DFT (r2SCAN) predicts that F$_{5}$FeZn (space group #2) has a largest local magnetic moment (spin contribution) of 4.280 μ_B.

DFT (PBEsol) predicts that AsCo$_{2}$GaLa$_{2}$ (space group #44) has a density of states within about 0.2 eV of the Fermi energy of 0.857 states/eV per atom.

PET-MAD-S 1.6+D3(BJ) (machine-learned potential) predicts that InBNP (space group P3m1) has a minimum optical phonon frequency ω$_{min}$ at the Γ point (imaginary modes negative) of 132.7 1/cm.

DFT (PBE) gives Ag$_{3}$Au$_{2}$Ni$_{3}$Sn$_{4}$ (space group #10) a formation energy of -0.02 eV atom⁻¹.

PET-OMat-S (machine-learned potential) gives Ga4AlP5 (space group Imm2) a mean atomic volume of 20.9 Å³ per atom.

PET-MAD-S 1.6 (machine-learned potential) gives HfN$_{3}$NbZr (space group #107) (+3% biaxial strain in the (001) plane) an E$_{strained}$ − E$_{unstrained}$ of 33.88 meV/atom and an average in-plane normal stress (+ tensile, − compressive) of 14.53 GPa.

DFT (PBEsol) gives FeCoPdNi (space group Pmmm) a density of states within about 0.2 eV of the Fermi energy of 0.726 states/eV per atom, a spin polarization near the Fermi level of -61.09 % and a largest local magnetic moment (spin contribution) of 2.848 μ_B.

CHGNet 0.3.0 (machine-learned potential) gives GeO$_{6}$SiZr (space group #3) a minimum optical phonon frequency ω$_{min}$ at the Γ point (imaginary modes negative) of -57.04 1/cm.

WC gives AlAsCo$_{2}$La$_{2}$ (space group #99) a density of states within about 0.2 eV of the Fermi energy of 0.659 states/eV per atom, a spin polarization near the Fermi level of 22.97 % and a largest local magnetic moment (spin contribution) of 0.571 μ_B.

DFT (PBE) predicts that Mg2AsI (space group P3m1) (-1.5% biaxial strain in the (10-10) plane) has a computed band-gap energy of 1.56 eV.

DFT (PBE) gives YVCoAg (space group Amm2) a density of 6.550 g/cm^3, a mean nearest-neighbor separation of 2.485 Å, a unit-cell parameter a of 4.491 Å, a b of 3.249 Å, a cell parameter along the c axis of 10.66 Å and a ⟨d$_{NN}$⟩ (Ag site, 11-fold coordination) of 2.880 Å.

DFT (PBEsol) gives wurtzite LiF (space group P63mc) a mean atomic volume of 10.0 Å³ per atom. Experimentally, LiF (Fm-3m) has a volume of 8.17 Å³/atom (diffraction).

DFT (PBE) predicts that Nb2CAl MAX phase (space group P63/mmc) has a density of states within about 0.2 eV of the Fermi energy of 0.408 states/eV per atom.

SevenNet-0 (machine-learned potential) gives MoNbW$_{2}$ (space group #10) a mean atomic volume of 16.6 Å³ per atom.

LDA (VWN) predicts that a sheet of Ta2CTe2 has a computed band-gap energy of 0.00 eV.

DFT (PBE) gives H$_{3}$La (space group #225) (-1% uniaxial strain along [110]) (remark: without LO-TO splitting) a highest phonon wavenumber at q = 0 (without LO–TO splitting) of 941 1/cm.

DFT (PBEsol) predicts that ordered CaCl$_{0.4}$Br$_{1.6}$ (space group #85) (on the lattice of Sr5Cl2Br8) has an arithmetic mean of the Voigt and Reuss shear moduli of 8.38 GPa, an E$_{VRH}$ of 21.49 GPa, an elastic stiffness constant C$_{11}$ of 34.11 GPa, an elastic stiffness constant C$_{12}$ of 8.15 GPa and an elastic stiffness constant C$_{13}$ of 6.80 GPa.

DFT (PBEsol) gives AuBi$_{3}$Cu$_{2}$ (space group #164) a mean atomic volume of 22.2 Å³ per atom.

SevenNet-0 (machine-learned potential) predicts that AgCdVO4 (space group Pnma) (-1.2% uniaxial strain along [001]) has an E$_{strained}$ − E$_{unstrained}$ of 0.411 meV/atom and a longitudinal stress in uniaxial tension (+) or compression (−) of -0.782 GPa.

r2SCAN+rVV10 gives CoMnP (space group #62) a density of states within about 0.4 eV of the Fermi energy of 0.316 states/eV per atom, a spin polarization near the Fermi level of -26.97 % and a largest local magnetic moment (spin contribution) of 3.081 μ_B.

PBE+D3(BJ) predicts that demicheleite-(Br) (BiBrS) (+1.5% biaxial strain in the (100) plane) (remark: doubtful) has an orientationally averaged effective hole mass (harmonic average) of 0.913 m_e.

SCAN predicts that a 2D sheet of Te$_{2}$W has a computed band-gap energy of 1.20 eV.

HSE03 gives ordered In$_{0.6}$Ga$_{0.4}$P (space group #119) (+2.4% uniaxial strain along [100], other dimensions held) a computed smallest valence-to-conduction band gap at the same k-point of 1.146 eV.

DFT (PBE) gives CoTa$_{2}$ (space group #140) (+2% biaxial strain in the (001) plane, other dimensions held) a density of states within about 0.2 eV of the Fermi energy of 0.931 states/eV per atom and an average in-plane normal stress (+ tensile, − compressive) of 9.523 GPa.

DFT (PBEsol) predicts that Al$_{2}$O$_{6}$RuSc (space group #146) has a formation energy of -2.52 eV atom⁻¹.

DFT (PBE) gives GeNbSiTi (space group #47) a formation energy of -0.37 eV atom⁻¹.

MACE-MPA-0 (machine-learned potential) gives ordered Mg$_{0.5}$Zn$_{0.5}$O (space group #8) (Cm order with 56% unlike pairs) a formation energy of -2.17 eV atom⁻¹.

DFT (PBEsol) gives CuGaS2 (space group P3m1) a mean atomic volume of 18.5 Å³ per atom. When CuGaS2 (I-42d) is measured, the volume is 18.75 Å³/atom (diffraction).

r2SCAN0 gives ordered Cd$_{0.4}$Hg$_{0.4}$Zn$_{0.2}$Se (space group #44) (on the lattice of Cd2Hg2ZnS5) a computed smallest valence-to-conduction band gap at the same k-point of 2.059 eV.

revPBE+D3(BJ) gives BiLa$_{2}$MgO$_{6}$ (space group #148) (at 8 GPa) a density of states within about 0.2 eV of the Fermi energy of 0.433 states/eV per atom.

DFT (PBEsol) gives fcc Co a density of states within about 0.2 eV of the Fermi energy of 1.144 states/eV per atom, an average v$_{F}$ of 3.727 10⁵ m/s, a spin polarization near the Fermi level of -73.64 %, an arithmetic mean of the Voigt and Reuss shear moduli of 118.2 GPa, an E$_{VRH}$ of 305.9 GPa and an elastic stiffness constant C$_{11}$ of 341.7 GPa. As measured, Co (Fm-3m) has a Young's modulus of 199.7 GPa (β (fcc), 298 K) and a C11 of 225 GPa (298 K). As measured, Co (P63/mmc) has a shear modulus of 80 GPa (298 K).

AM05 gives HfN$_{6}$Ta$_{3}$Ti$_{2}$ (space group #25) (+0.75% uniaxial strain along [001]) a density of states within about 0.4 eV of the Fermi energy of 0.418 states/eV per atom.